DFT results

With DFT (r2SCAN), we obtain for Rb$_3$CuO$_3$ (space group P$\bar{6}$2m, #189) a volume of 20.8 Å³ per atom.
With r2SCAN+rVV10, we obtain for double perovskite Cs$_2$BiCuCl$_6$ a volume of 28.2 Å³ per atom.
With DFT (r2SCAN), we obtain for Li$_2$Mn$_2$OTe$_2$ (space group P2$_1$/m, #11) a volume of 18.3 Å³ per atom.
Calculations on LiYPb (space group P6$_3$mc, #186) with DFT (r2SCAN) yield a volume of 23.9 Å³ per atom.
With r2SCAN+rVV10, we obtain for LiMnP (space group P4$_2$22, #93) a volume of 15.9 Å³ per atom.
Calculations on CsKTeI$_4$ (space group Pmmm, #47) with DFT (r2SCAN) yield a volume of 50.0 Å³ per atom.
Calculations on Hf$_7$Zr$_2$Se (space group P$\bar{6}$m2, #187) with DFT (r2SCAN) yield a volume of 22.2 Å³ per atom.
With DFT (r2SCAN), we obtain for CoCN$_2$ (space group P6$_3$/mmc, #194) a volume of 10.2 Å³ per atom. When it is measured, the volume is 10.49 Å³/atom (293 K, diffraction).
Calculations on Ca$_5$Pd$_3$Sb$_2$ (space group P2$_1$/m, #11) (no spin) with r2SCAN+rVV10 yield a volume of 24.2 Å³ per atom.
Calculations on LaMgCu$_2$ (space group Fm$\bar{3}$m, #225) (no spin) with DFT (PBE) yield a volume of 20.7 Å³ per atom.
Calculations on FeVO$_3$ (space group Pnma, #62) with DFT (r2SCAN) yield a volume of 10.8 Å³ per atom.
Calculations on PdCl$_3$ (space group P2$_1$/c, #14) with r2SCAN+rVV10 yield a volume of 22.8 Å³ per atom.
With DFT (r2SCAN), we obtain for K2Mn3CuP3 (space group P4/nmm) a volume of 19.9 Å³ per atom.
With DFT (r2SCAN), we obtain for Zr3PbH (space group Pm-3m) a volume of 18.4 Å³ per atom.
With hybrid DFT (HSE06), we obtain for α-BaZr(PO4)2 (space group C2/m) a volume of 15.2 Å³ per atom.
With DFT (r2SCAN), we obtain for Y$_3$FeC$_2$ (space group Pmmm, #47) a volume of 18.6 Å³ per atom.
Calculations on Os$_2$TiAl (space group Fm$\bar{3}$m, #225) with DFT (r2SCAN) yield a volume of 14.1 Å³ per atom.
Calculations on RbGdMnF$_6$ (space group P$\bar{3}$, #147) with DFT (PBE) yield a volume of 15.1 Å³ per atom.
With r2SCAN+rVV10, we obtain for W$_2$CCl$_2$ (space group R$\bar{3}$m, #166) a volume of 16.6 Å³ per atom.
With DFT (r2SCAN), we obtain for MnGe2 (space group I4/mcm) a volume of 15.2 Å³ per atom.
Calculations on Mn$_2$CoBe$_3$ (space group P6$_3$/mmc, #194) with DFT (r2SCAN) yield a volume of 9.9 Å³ per atom.
Calculations on Li$_2$MgSnSe$_4$ (space group I$\bar{4}$, #82) with HSEsol yield a volume of 25.1 Å³ per atom.
With DFT (r2SCAN), we obtain for MoNiP (space group Pnma) a volume of 12.2 Å³ per atom. In experiments on MoNiP (P-62m), the volume is 12.24 Å³/atom (diffraction).
With r2SCAN+rVV10, we obtain for rocksalt RbBr a volume of 40.1 Å³ per atom. In the lab, it shows a volume of 40.65 Å³/atom (diffraction).
With r2SCAN+U, we obtain for Pb$_2$FeVO$_6$ (space group I4mm, #107) a volume of 13.2 Å³ per atom.
With DFT (PBE), we obtain for SmRhSe$_3$ (space group Pnma, #62) a volume of 21.5 Å³ per atom.
Calculations on KSbS3 (space group Pc) with r2SCAN+rVV10 yield a volume of 28.6 Å³ per atom.
Calculations on CeIrCuGe2 (space group P4/nmm) with DFT (PBE) yield a volume of 18.3 Å³ per atom.
With DFT (r2SCAN), we obtain for Sr$_2$NiTeO$_6$ (space group P2$_1$/c, #14) a volume of 12.4 Å³ per atom. When Sr2NiTeO6 (C2/m) is measured, the volume is 12.33 Å³/atom (diffraction).
With r2SCAN+rVV10, we obtain for Tl2AgI3 (space group R-3) a volume of 34.4 Å³ per atom. In the lab, it shows a volume of 34.87 Å³/atom (diffraction).
Calculations on Tl$_2$Hg$_3$O$_4$ (space group C2/c, #15) with r2SCAN+rVV10 yield a volume of 18.9 Å³ per atom.
With DFT (r2SCAN), we obtain for HoLi₂Si₂ (space group I4/mmm, #139) a volume of 17.8 Å³ per atom.